First-principles data

GeSi2 (C2/m) by SevenNet-0 (machine-learned potential) => volume per atom 21.4 Å^3/atom
(010) ZrTi2N3 surface (No. 71), film thickness 8.7 Å by r²SCAN => density of states within about 0.2 eV of the Fermi energy 0.450 states/eV per atom
GaAlO3 (P1) by HSE06@PBE => calculated widest band gap in the vicinity of the Fermi level 5.066 eV, calculated HOMO-LUMO energy gap ΔEHL 5.066 eV; vs observed: GaAlO3 (alloy, R-3c): band gap = 6.45 eV (film, XPS energy-loss onset)
ordered Sn0.25Si0.75O2 (No. 71), neutral V_Si defect (site 1 of 2), 48-atom host supercell, chemical potentials taken from the elemental phases by AM05 (remark: doubtful: it includes the strain energy of another functional's geometry) => energy of formation 13.07 eV
BN (P-6m2), sheet, 2 layers by GGA-PBE (remark: doubtful) => ionization potential 5.82 eV
(110) β-Co surface, film thickness 12.2 Å by GGA-PBE (remark: doubtful) => E_surf 2.93 J/m^2; vs observed: Co (Fm-3m): mean surface energy = 2.282 J/m² (high temperature, near melting point)
(11-20) ordered CdSe0.5Te0.5 surface (No. 156), film thickness 4.4 Å by r²SCAN => mean distance to the closest neighbouring atom 2.633 Å, geometric slab thickness excluding atomic radii 2.997 Å, shortest interatomic distance d_min 2.584 Å
Si3Ge2Sn (No. 156) by WC (remark: doubtful) => VRH shear modulus G 42.50 GPa, Young's modulus E in the Hill approximation 106.4 GPa, elastic constant C11 129.7 GPa, elastic constant C12 51.24 GPa, elastic constant C13 32.77 GPa, elastic constant C33 150.8 GPa
(010) SnGeSTe surface (No. 8), film thickness 8.4 Å by HSE06@PBE => EA 3.71 eV
W2MoCrN4 (No. 156), neutral V_Mo defect, supercell size: 32 atoms by LAK => density of states within about 0.4 eV of the Fermi energy 0.302 states/eV per atom, spin polarization near EF -4.18 %, total spin magnetic moment of the cell 12.22 Bohr magnetons, largest local spin magnetic moment μ_spin 2.841 Bohr magnetons
cubic Ti2C, neutral V_C defect, C-rich case, periodic cell with 24 atoms by PW91 (remark: doubtful: it includes the strain energy of another functional's geometry) => energy of formation 2.93 eV
BaSeS (No. 9) by PBE+D3 => incompressibility 34 GPa
RuC2 (No. 59), neutral O_i defect, Ru-rich case, periodic cell with 24 atoms by SCAN (remark: doubtful: it includes the strain energy of another functional's geometry) => energy of formation -1.00 eV
(110) L10 NiFe surface, film thickness 14.0 Å by GGA-PBEsol => E_surf 2.76 J/m^2
GaAl5P3As3 (P3m1), neutral P interstitial, 48-atom cell, from the pure elements by LDA (remark: doubtful: it includes the strain energy of another functional's geometry) => energy of formation 2.90 eV
(11-20) ordered ZnS0.5Se0.5 surface (No. 160), film thickness 5.8 Å by r2SCAN+rVV10 => EA 3.56 eV
ordered Ge0.5Si2.5N4 (No. 82), B_Si defect (site 2 of 2), on 1 of 10 sublattice sites by r²SCAN (remark: doubtful: it includes the strain energy of another functional's geometry) => substitution energy 2.92 eV
InVP2I2 (No. 187), Te_I defect, on 1 of 8 sublattice sites by PBE+D3(BJ) => substitution energy 0.98 eV
(100) ZrO2 surface (No. 137), film thickness 5.4 Å by GGA-PBE (remark: doubtful: it includes the strain energy of another functional's geometry) => E_surf 1.58 J/m^2; vs observed: ZrO2 (tetragonal, P42/nmc): mean surface energy = 0.9 J/m² (powder, nanostructure, surface enthalpy, nanocrystalline, area from XRD crystallite size, oxide melt solution calorimetry)
spinel ZnCr2Se4 by r²SCAN => calculated widest band gap in the vicinity of the Fermi level 0.646 eV, calculated HOMO-LUMO energy gap ΔEHL 0.646 eV; vs observed: optical gap = 1.28 eV (spinel, optical measurement)
(010) TaAl surface (No. 65), film thickness 19.0 Å by GGA-PBEsol (remark: doubtful: it includes the strain energy of another functional's geometry) => E_surf 2.24 J/m^2
(11-20) CaAlAs surface (No. 156), film thickness 5.9 Å by GGA-PBEsol => EA 3.63 eV
PdAu2 (No. 139) by GGA-PBE => a-axis length 2.950 Å, c-axis length 11.86 Å, density ρ 16.10 g/cc, mean distance to the closest neighbouring atom 2.840 Å, shortest interatomic distance d_min 2.840 Å
LuGa3 (Pm-3m), (111) surface, 4.9 Å film by GGA-PBE => mean distance to the closest neighbouring atom 2.723 Å, geometric slab thickness excluding atomic radii 2.625 Å, shortest interatomic distance d_min 2.677 Å